LuGa3 (Pm-3m): calculated and measured properties

### Volume
| source | value | notes |
|---|---|---|
| lab | 18.11 Å³/atom | diffraction |
| hybrid DFT (HSE06) | 18.53 Å³/atom | calculated |
| DFT (PBE) | 18.77 Å³/atom | calculated |
| PET-MAD-S 1.6 (machine-learned potential) | 17.93 Å³/atom | calculated |
| DFT (PBEsol) | 17.75 Å³/atom | calculated |
| rSCAN | 18 Å³/atom | calculated |
| DFT (r2SCAN) | 18.04 Å³/atom | calculated |
| BLYP | 20.24 Å³/atom | calculated |
| rev-vdW-DF2 | 18.27 Å³/atom | calculated |
| SCAN | 17.75 Å³/atom | calculated |
| HISS | 18.23 Å³/atom | calculated |
| optB88-vdW | 18.68 Å³/atom | calculated |
| r2SCANh | 18.04 Å³/atom | calculated |
| PET-OMAD-S (machine-learned potential) | 17.83 Å³/atom | calculated |
| DFT-LDA | 17.06 Å³/atom | calculated |

### Band gap
| source | value | notes |
|---|---|---|
| lab | 0 eV | a metal, no gap |
| optB88-vdW | 0.00 eV | calculated |
| WC | 0.00 eV | calculated |
| DFT (PBEsol) | 0.00 eV | calculated |
| r2SCAN+SOC | 0.00 eV | calculated |
| SCAN | 0.00 eV | calculated |
| PBE+D3(BJ) | 0.00 eV | calculated |
| DFT (PBE) | 0.00 eV | calculated |
| DFT-LDA | 0.00 eV | calculated |
| hybrid DFT (HSE06) | 0.00 eV | calculated |
| PBE+D4 | 0.00 eV | calculated |
| PW91 | 0.00 eV | calculated |
| MS2 | 0.00 eV | calculated |
| r2SCANh | 0.00 eV | calculated |
| DFT (r2SCAN) | 0.00 eV | calculated |

### Electron-phonon coupling
| source | value | notes |
|---|---|---|
| lab | 0.55 | cubic AuCu3-type, single crystal, by McMillan's formula, specific heat with McMillan inversion |
| DFT (r2SCAN) | 0.62 | calculated |
| linear response in r2SCAN | 0.61 | calculated |
| linear response in PBEsol | 0.54 | calculated |